DFT results

Calculations on LiCuIn2Se4 [I-4] (-3.6% biaxial strain in the (001) plane, other dimensions held) with PET-OMAD-S (machine-learned potential) (remark: without LO-TO splitting) yield a highest phonon wavenumber at q = 0 (without LO–TO splitting) of 441 cm⁻¹.
With PBE, we obtain for tetragonal zinc oxide (ZnO) [P42/mnm, No. 136] ((001)-plane biaxial strain: -0.5%) (remark: without LO-TO splitting) a highest phonon wavenumber at q = 0 (without LO–TO splitting) of 551 cm⁻¹. As measured, unstrained ZnO (P63mc) has a highest zone-centre phonon of 551.7 cm⁻¹ (single crystal, 10 K, inelastic neutron scattering).
With PET-OMat-S (machine-learned potential), we obtain for a sheet of WS2 (remark: without LO-TO splitting) a highest phonon wavenumber at q = 0 (without LO–TO splitting) of 426 cm⁻¹.
With PBEsol, we obtain for greenockite (cadmium sulfide) (remark: without LO-TO splitting) a highest phonon wavenumber at q = 0 (without LO–TO splitting) of 296 cm⁻¹. In the lab, CdS (F-43m) shows a highest zone-centre phonon of 246 cm⁻¹ (film, 4.1 nm, 100 K, in situ resonant Raman).